ordered W₀.₆Mo₀.₄C (P6̄m2, hexagonal) by vdW-DF2 → ΔHf -0.1 eV atom⁻¹
Cu₂HgSe₃SnTe (Cm, monoclinic), biaxially strained by -1.5% in the (010) plane by hybrid DFT (HSE06) → average volume per atom 26 A^3/atom
Ca2PtPd (P4/mmm) by SCAN → density of states N(E) averaged over approximately EF ± 0.2 eV 0.254 states/eV per atom, mean Fermi velocity ⟨vF⟩ 7.373 10⁵ m/s
Cd₆HfO₈ (Fm3̄m, cubic) by r2SCAN+D3(BJ) (remark: doubtful) → average high-frequency dielectric constant 4.913, n∞ (orientational average) 2.216
BaN₂Zr (I4̄2d, tetragonal) by DFT (LDA) (remark: doubtful: it includes the strain energy of another functional's geometry) → ΔHf -1.8 eV atom⁻¹
Cs3RbN6Cl2 (P4) by DFT (r2SCAN) → average volume per atom 25 A^3/atom
Zr4PdPt3Ge4 (P-43m) by DFT (r2SCAN) → mh* (harmonic average over directions) 0.393 m_e
CsRb3Te2 (P-4m2) by Hartree-Fock → average volume per atom 61 A^3/atom
LaPt₂Sn (R3̄m, rhombohedral) by DFT (r2SCAN) → intrinsic resistivity at 300 K 19 μΩ cm
Zr2InMg (P4/mmm) by PET-OMAD-S (machine-learned potential) → Voigt–Reuss–Hill shear modulus 35.20 GPa, aggregate Young's modulus Y (VRH) 90.82 GPa, C11 104.0 GPa, C12 60.88 GPa, C13 52.29 GPa, C33 109.8 GPa
N (nitrogen) (C2/c, monoclinic), pressure: 6 GPa by r2SCAN+D3(BJ) (remark: without LO-TO splitting) → ω_max(Γ) 2509 cm⁻¹ [experiment: N2 (Pa-3) at ambient pressure: highest zone-centre phonon 2328 cm⁻¹ (Raman)]
HLuSeTe (Pm, monoclinic) by vdW-DF-cx → ΔHf -0.9 eV atom⁻¹
Cu₂In (I4/mmm, tetragonal) by PBEsol+D3 → density of states N(E) averaged over approximately EF ± 0.2 eV 0.235 states/eV per atom, mean Fermi velocity ⟨vF⟩ 11.71 10⁵ m/s
ScIn2Te2S2 (Cm) by DFT (r2SCAN) → average volume per atom 27 A^3/atom
AuNaSe₂Sn (P2/c, monoclinic) by DSH+SOC → calculated smallest direct gap 2.276 eV
AgNiYZn (R3m, rhombohedral) by DFT (r2SCAN) → volumetric mass density 7.277 g/cm³, mean nearest-neighbour distance 2.628 Å, a-axis lattice constant 4.295 Å, length of lattice vector c 13.75 Å, ⟨d⟩ from the Ag site to its 10 NNs 2.816 Å
Ti₂N (dititanium nitride) (P3̄m1, trigonal), [112̄0]–[11̄00] shear strain: +2.4% by DFT (r2SCAN) → mean nearest-neighbour distance 2.068 Å, shortest bond length from N to its first coordination sphere 2.068 Å, maximum first-shell bond length around nitrogen 2.112 Å
TiHfNiAu (P4mm), on the lattice of TiTaNiAu by DFT (r2SCAN) → density of states N(E) averaged over approximately EF ± 0.2 eV 0.586 states/eV per atom, mean Fermi velocity ⟨vF⟩ 3.629 10⁵ m/s, direction-averaged ωp 4.135 eV, free-carrier plasma energy in the ab plane 4.376 eV, c-axis Drude plasma frequency 3.604 eV, orientation-averaged ρλ product 12.51 10⁻¹⁶ Ω m²
F₆HgRbSc (P312, trigonal), ε_[112̄0] = +1.2%, uniaxial by hybrid DFT (HSE06) → calculated energy gap 5.4 eV
F₆GaNaSr (P312, trigonal) by DFT (PBEsol) → me* 0.56 m_e
ordered Ge₀.₇₅Si₀.₂₅O₂ (P2/m, monoclinic) by DFT (PBEsol) → average volume per atom 9 A^3/atom
NbRhPtPd (I-4m2), on the lattice of NbRhPtCu by DFT (r2SCAN) → intrinsic resistivity at 300 K 17 μΩ cm
Ir₂Mg₂Y (I4/mmm, tetragonal) by DFT (r2SCAN) → ΔHf -0.5 eV atom⁻¹
Cl₄LiSc (P2/m, monoclinic) by DFT (LDA) → calculated smallest direct gap 2.913 eV